Simulation summary

WC predicts that marcasite-type FeSe2 (Pnnm) ((010)-plane biaxial strain: -1%) has an energy relative to the unstrained cell of 3.442 meV/atom and a mean in-plane stress, positive in tension of -3.432 GPa.
LDA+U predicts that VWO4 (Cmmm) has a net magnetic moment of 0.36 μB per atom.
SCAN gives tetragonal Ni2BaAs2 a volume of 19.8 Å³ per atom.
PET-OMat-S (machine-learned potential) predicts that Hf3SiNb2N6 (P-3m1) (+0.5% strain applied along the [11-20] axis) has a volume of 11.0 Å³ per atom.
PET-OMAD-S (machine-learned potential) gives CaPb2AsBi (P3m1) an elastic constant C44 of 12.88 GPa.
RPBE gives HfWO5 (Pmn21) (-2% biaxial strain in the (010) plane) a mean electron effective mass of 0.87 electron masses.
DFT (r2SCAN) predicts that A15 AuNb3 has a volume of 17.8 Å³ per atom. Experimentally, it has a volume of 17.56 Å³/atom (diffraction).
DFT-PBEsol gives Mg2Co3Fe3C2 (P4mm) (+1% strain applied along the [110] axis) a mean transverse strain of -0.279 %.
AM05 predicts that AlGa3In3Sb7 (R3m) has a theoretical band gap of 0.00 eV.
HSE06@PBE predicts that a freestanding sheet of WSe2 (under an in-plane biaxial strain of +2%) has a theoretical smallest direct gap of 1.782 eV.
BLYP predicts that NiCoIrSi6 (I4mm) has a volume of 14.8 Å³ per atom.
GW (G0W0@PBE) gives TiOBr2 (P4/mmm) a theoretical smallest direct gap of 2.201 eV.
r²SCAN+D4 predicts that Sr2MgTeO6 (P4/mmm) has a formation energy of -2.41 eV per atom.
DFT (r2SCAN) predicts that PtZrS2Se2 (P2/m) (remark: doubtful: it includes the strain energy of another functional's geometry) has a formation energy of -0.97 eV per atom.
DFT-PBE gives NiPdGeSi (P21/m) ((001)-plane biaxial strain: +1.5%) a lattice constant a of 5.570 Å, a lattice constant b of 3.501 Å, a lattice constant c of 6.008 Å, a density of 7.535 g/cm³, a mean distance to the nearest neighbour of 2.394 Å and a shortest distance from Pd to its first shell of neighbours of 2.462 Å.
DFT (LDA) predicts that Al4PSb2As (Pmm2) has a theoretical smallest direct gap of 0.606 eV.
SCAN gives MgRh (Pm-3m) (lattice parameters set to RhAl values) (remark: doubtful) a mean Fermi velocity of 8.290 10⁵ m/s.
PBE+U predicts that ZrPbO3 (Pm-3m) (lattice parameters set to PbTiO3 values) has a mean electron effective mass of 0.25 electron masses.
PW91 gives BiNaSe2 (R-3m) a mean electron effective mass of 0.17 electron masses.
DFT-PBEsol predicts that Cd2PCl (R3m) ((0001)-plane biaxial strain: +0.8%) has a strain normal to the (0001) plane of -0.669 %.
optB88-vdW predicts that cubic perovskite SrTaO3 (Pm-3m) has a density of states within about 0.2 eV of the Fermi level of 0.233 states/eV per atom, a shear modulus (Hill average) of 89.68 GPa, a Young's modulus (Hill average) of 232.4 GPa, an elastic constant C11 of 391.4 GPa, an elastic constant C12 of 88.81 GPa and an elastic constant C44 of 62.30 GPa.
DFT (r2SCAN) gives TaNbAs2 (Imm2) (-0.5% biaxial strain in the (001) plane) a lowest optical phonon at the zone centre (negative if imaginary) of 133.0 cm⁻¹.
PBE+D3(BJ) gives Al2MgO4 (Imma) (remark: doubtful: it includes the strain energy of another functional's geometry) a formation energy of -2.97 eV per atom. When Al2MgO4 (spinel, Fd-3m) is measured, the formation enthalpy is -552.8 kcal/mol (298 K).
DFT (r2SCAN) gives SnGeSi (Imm2) ((100)-plane biaxial strain: -0.8%) a lattice constant a of 4.143 Å, a lattice constant b of 12.41 Å, a lattice constant c of 5.848 Å, a density of 4.847 g/cm³, a mean distance to the nearest neighbour of 2.464 Å and a shortest distance from Sn to its first shell of neighbours of 2.579 Å.
r²SCAN+D3(BJ) gives Mg2SSe (P-4m2) a volume of 24.0 Å³ per atom.
DFT (LDA) predicts that ZnMgO2 (R3m) has a theoretical band gap of 1.65 eV. In experiments on ZnMgO2 (alloy, P63mc), the band gap is 4.5 eV (film).
DFT-PBE gives Hg2AgAu (Pmm2) ((001)-plane biaxial strain: -1.5%) (remark: doubtful: it includes the strain energy of another functional's geometry) an energy relative to the unstrained cell of 9.326 meV/atom.
DFT-PBEsol gives ZrSi3O8 (P-4m2) a volume of 19.9 Å³ per atom.
DFT-PBE gives ScKPBr (R3m) an elastic constant C33 of 58.47 GPa, an elastic constant C44 of 15.43 GPa, a Poisson's ratio (Hill average) of 0.277, a longitudinal speed of sound in a polycrystal of 4.380 km/s, a transverse speed of sound in a polycrystal of 2.434 km/s and an elastic Debye temperature of 268.5 K.
SevenNet-0 (machine-learned potential) gives ZrTiS4 (P-4m2) (remark: doubtful) a formation energy of -1.20 eV per atom.
DFT-PBEsol predicts that SnSi6Ge7 (C2) ((100)-plane biaxial strain: +1%) has a lattice constant a of 12.47 Å, a lattice constant b of 5.673 Å, a lattice constant c of 8.967 Å, a density of 4.211 g/cm³, a mean distance to the nearest neighbour of 2.422 Å and a shortest distance from Si to its first shell of neighbours of 2.402 Å.
DFT-PBE gives Ti2SrBaO6 (I4mm) ((001)-plane biaxial strain: -2.4%) a mean electron effective mass of 0.63 electron masses.